Calculated properties

Sr2AgAs (space group R-3m) / PET-OMat-S (machine-learned potential) / formation energy from the elements: -0.70 eV/atom
VPd3 (space group Pm-3m), +2.25% uniaxial strain along [111] / PET-OMat-S (machine-learned potential) (remark: not the ground state; without LO-TO splitting) / highest Γ-point phonon frequency: 214 1/cm
orthorhombic ordered In0.2Al0.8N (space group Imm2), biaxial ε_∥ = -3%, (001) plane / r²SCAN / calculated direct gap E_g,dir: 2.692 eV [experiment: In0.2Al0.8N (alloy, P63mc): band gap = 4.24 eV (film, along c, 300 K, spectroscopic ellipsometry)]
orthorhombic Cu1 V5 (space group Cmmm) / PBEsol / lowest q = 0 optical phonon frequency ν_opt (minus sign if imaginary): 141.4 1/cm